{"compound": "Ir₃RuSr₈", "space_group": "Pm3̄m, cubic", "system": "under uniaxial strain of +2% in the [111] direction", "method": "WC", "computed energy gap [eV]": 0.00}
{"compound": "AlZnSbTe", "space_group": "R3m, rhombohedral", "method": "GGA-PBEsol", "formation energy per atom [eV per atom]": -0.25}
{"compound": "RuSi2", "space_group": "I4/mcm", "system": "on the lattice of CoSi2", "method": "PET-OMat-S (machine-learned potential)", "lowest zone-center optical phonon frequency (negative if imaginary) [cm⁻¹]": -127.6}
{"compound": "Ca₄TeSI₂", "space_group": "P2/m, monoclinic", "method": "GGA-PBEsol", "atomic volume [A^3/atom]": 28.7}
{"compound": "potassium palladium(II) chloride", "space_group": "P4/mmm, tetragonal", "method": "GGA-PBEsol", "remark": "doubtful", "c lattice constant [angstrom]": 4.061, "observed": "a = 7.05, c = 4.11 Å (H1_5 type)"}
{"compound": "MgTiCu4", "space_group": "F-43m", "method": "HSE", "lowest zone-center optical phonon frequency (negative if imaginary) [cm⁻¹]": 85.93}
{"compound": "Al₂La₃", "space_group": "Immm, orthorhombic", "method": "HSE", "K0 [GPa]": 46}
{"compound": "aluminum orthoniobate", "space_group": "F4̄3m, cubic", "method": "HSE", "computed energy gap [eV]": 6.58}
{"compound": "3R-niobium(IV) selenide", "space_group": "R3m, rhombohedral", "system": "biaxially strained by -1% in the (0001) plane", "method": "rVV10", "atomic volume [A^3/atom]": 22.5, "observed": "unstrained NbSe2 (R3m): volume = 21.62 Å³/atom (diffraction)"}
{"compound": "Ni₂ZrSc", "space_group": "P4/mmm, tetragonal", "system": "cell parameters taken from ScZrRu₂", "method": "HISS+SOC", "computed energy gap [eV]": 0.00}
{"compound": "CaRbSbI₆", "space_group": "P312, trigonal", "method": "r²SCAN", "lowest zone-center optical phonon frequency (negative if imaginary) [cm⁻¹]": 16.75}
{"compound": "SnInAlSrO₆", "space_group": "R3, rhombohedral", "method": "HSE", "ρ [g/cm^3]": 6.080, "average distance from each atom to its closest neighbor [angstrom]": 2.020, "cell length a [angstrom]": 5.350, "c lattice constant [angstrom]": 14.68, "average bond length from In to its 6 closest atoms [angstrom]": 2.195, "average bond length from Al to its 6 closest atoms [angstrom]": 1.958}
{"compound": "PbHg2ZnTe4", "space_group": "P-4m2", "method": "GGA-PBEsol", "computed energy gap [eV]": 0.15}
{"compound": "GaTlMg₂Li₂O₆", "space_group": "C2, monoclinic", "system": "+1.5% biaxial strain parallel to (001), zero out-of-plane strain", "method": "r²SCAN", "energy relative to the unstrained structure [meV per atom]": 4.448, "average in-plane stress (tensile positive) [GPa]": 4.637}
{"compound": "K3ClBr2", "space_group": "P-3m1", "system": "at 2 GPa", "method": "r2SCAN+D4", "low-frequency dielectric constant": 4.2}
{"compound": "Zn2ScAl3O8", "space_group": "R-3m", "method": "LDA", "formation energy per atom [eV per atom]": -3.00}